orthorhombic GeSnO4 in Pmmm
functional: HSE06
calculated minimum direct band gap: 2.743 eV

K2ZrF6 in P-31m
functional: r²SCAN
calculated minimum direct band gap: 7.802 eV

tetragonal K4IClBr2 in I-4
functional: evGW0@r2SCAN
calculated minimum direct band gap: 7.189 eV

GeBi2SeTe3 in R3m, +1.2% biaxial strain in the (11-20) plane
functional: HISS
calculated minimum direct band gap: 0.367 eV

tetragonal KLiO in I4/mmm
functional: AK13
calculated minimum direct band gap: 4.689 eV

tetragonal MgZnO2 in P4/nmm, 2 GPa
functional: r²SCAN
calculated minimum direct band gap: 3.847 eV
measured: MgZnO2 (alloy, P63mc): band gap = 4.5 eV (film)

tetragonal MgHgZn2S4 in I-42m
functional: DD-r2SCANH
calculated minimum direct band gap: 3.177 eV

tetragonal CaIn2Se4 in I422
functional: HSE12s
calculated minimum direct band gap: 2.575 eV